{"formula": "Zn4CoO5", "sg": "P3m1", "xc": "r2SCAN+U", "largest atom-resolved magnetic moment [μ_B]": 2.46, "Js [T]": 0.00, "lowest energy among non-FM spin configurations, referenced to FM [meV per magnetic atom]": -46}
{"formula": "Cd3BeSe4", "sg": "I-42m", "case": "(103) surface", "xc": "r²SCAN", "surface energy γ [J m⁻²]": 0.54}
{"formula": "B6Nb5", "sg": "Cmmm, No. 65", "xc": "r²SCAN", "r2SCAN resistivity of a square wire of width 8 nm at 300 K, including any spin-orbit correction [uOhm cm]": 24.3, "r2SCAN Drude scattering time τ of electrons at 300 K, including any SOC correction [fs]": 15.5, "phonon contribution to the resistivity at 77 K from Ziman's formula with the r2SCAN functional and any spin-orbit coupling (SOC) correction [uOhm cm]": 0.81, "bare plasma frequency from the r2SCAN functional, after any correction for spin-orbit effects [eV]": 5.04, "phonon-limited (1/ρ)(dρ/dT) at T = 300 K [% per K]": 0.459, "resistivity anisotropy ρ_max/ρ_min (r2SCAN, with any spin-orbit correction)": 1.27}
{"formula": "Zr6CN3", "sg": "R3", "case": "gap: HSE06, wavelength: 248, period: 100, width: 30, height: 210", "xc": "Meep, on r2SCAN", "248 nm extinction ratio as a wire-grid polarizer [dB]": 55.8, "transmittance of the wire-grid polariser at a wavelength of 248 nm [%]": 31}
{"formula": "GeIn2N4Zn(102) surface", "sg": "I-42m, No. 121", "xc": "r²SCAN", "surface energy γ [J m⁻²]": 1.67}
{"formula": "CdInSbTe", "sg": "R3m, No. 160", "xc": "r²SCAN", "r2SCAN electron-phonon coupling constant λ at a doping of 0.1 holes per atom": 0.34, "Allen–Dynes log-average phonon frequency (0.1 holes/atom, r2SCAN) [meV]": 7.2, "superconducting critical temperature Tc at a hole doping of 0.1 per atom (anisotropic theory, r2SCAN) [K]": 0.1, "r2SCAN superconducting transition temperature at a doping of 0.1 holes per atom [K]": 0.0}
{"formula": "silicon diselenide (SiSe2)", "sg": "I-42d, No. 122", "xc": "HSE06+D3", "magnetic moment per atom [μ_B/atom]": 0.00}
{"formula": "HfZr5N3", "sg": "Cmmm", "xc": "r²SCAN", "E_form [eV atom⁻¹]": -1.38}
{"formula": "MgBi2", "sg": "C2/m", "xc": "r2SCAN+rVV10, with independent particles", "optical constant k of the film at 248 nm": 2.54, "thin-film refractive index (n) at λ = 248 nm": 1.10}
{"formula": "lutetium stannate (Lu2Sn2O7)", "sg": "Fd-3m, No. 227", "case": "temperature: 300", "xc": "Boltzmann equation in the hybrid HSE06", "average lattice thermal conductivity at 300 K from the Boltzmann transport equation (HSE06) [W/m·K]": 2.34, "HSE06-BTE phonon thermal conductivity at 300 K, minimised over all directions [W/m·K]": 2.34, "κL anisotropy (max/min) at 300 K from the HSE06 phonon BTE": 1.00, "phonon ⟨Γ/ω⟩ at 300 K (HSE06, BTE) [%]": 5.74, "off-diagonal share of the lattice thermal conductivity at 300 K in an HSE06 BTE calculation [%]": 25.75}
{"formula": "Ge4O12TiZr3(021) surface", "sg": "Pm, No. 6", "xc": "r²SCAN", "surface energy γ [J m⁻²]": 0.61}
{"formula": "LaMn4Si4Y(104) surface", "sg": "P4/mmm, No. 123", "xc": "r²SCAN", "electron work function [eV]": 3.62}
{"formula": "S2Sc3Se2", "sg": "C2/m, No. 12", "xc": "r²SCAN", "E_form [eV atom⁻¹]": -2.09}
{"formula": "tetragonal O3PbV", "xc": "r2SCAN+U", "crystallographic density Dx [g/cc]": 7.42, "signed distance to the hull of all other phases (positive above) [meV/atom]": 15}
{"formula": "N4Ta3Zr", "sg": "Pm-3m, No. 221", "xc": "GGA-PBEsol", "magnetic moment per atom [μ_B/atom]": 0.00}
{"formula": "GeN2Ti3", "sg": "P63/mmc, No. 194", "xc": "r²SCAN", "E_form [eV atom⁻¹]": -1.50}
{"formula": "As7K2Ni12", "sg": "P-6, No. 174", "case": "compare: mixture", "xc": "RPBE", "V0 (RPBE) [Å³ per atom]": 14.95, "formation energy computed using the RPBE functional [eV atom⁻¹]": -0.201, "expt.": "volume 13.72 Å³/atom (diffraction)"}
{"formula": "K2O2Zn", "sg": "Ibam, No. 72", "xc": "HSE", "E_form [eV atom⁻¹]": -1.32}
{"formula": "TiCrMn", "sg": "Amm2", "xc": "r²SCAN", "average volume per atom [Å³ per atom]": 13.7}
{"formula": "beryllium diphosphide (BeP2)", "sg": "C2/c, No. 15", "xc": "AMSET without the carriers' screening of phonons (r2SCAN's bands fitted to HSE06's, with spin-orbit coupling)", "POP share of the total hole scattering rate at 600 K (pure crystal) [%]": 43, "thermoelectric power factor (PF) anisotropy ratio, best/worst axis, with hole doping optimized for the best axis (AMSET, T = 600 K)": 1.2, "doping-optimised p-type AMSET power factor along the most favourable axis at 600 K [μW/(cm K²)]": 58.1, "AMSET electrical conductivity at 600 K for a hole concentration of 10¹⁹ cm⁻³ [S/cm]": 148, "hole mobility at p = 10¹⁹ cm⁻³ and 600 K (AMSET) [cm²/(V s)]": 92}
{"formula": "lanthanum gallogermanate (La3Ga5GeO14)", "sg": "P3, No. 143", "xc": "r²SCAN", "ε∞": 3.81, "minimum optical phonon frequency at q = 0 [cm^-1]": 36, "maximum phonon frequency ω_max at Γ (with NAC) [cm^-1]": 772, "mean polar phonon frequency [cm^-1]": 49}
{"formula": "MgRu6Zr5(123) surface", "sg": "Immm, No. 71", "xc": "r²SCAN", "electron work function [eV]": 4.19}
{"formula": "Hf4N3", "sg": "R-3m, No. 166", "xc": "r²SCAN", "E_form [eV atom⁻¹]": -1.72}
{"formula": "Cu3InTe4(001) surface", "sg": "P-4m2, No. 115", "xc": "r2SCAN+rVV10", "surface energy γ [J m⁻²]": 0.46}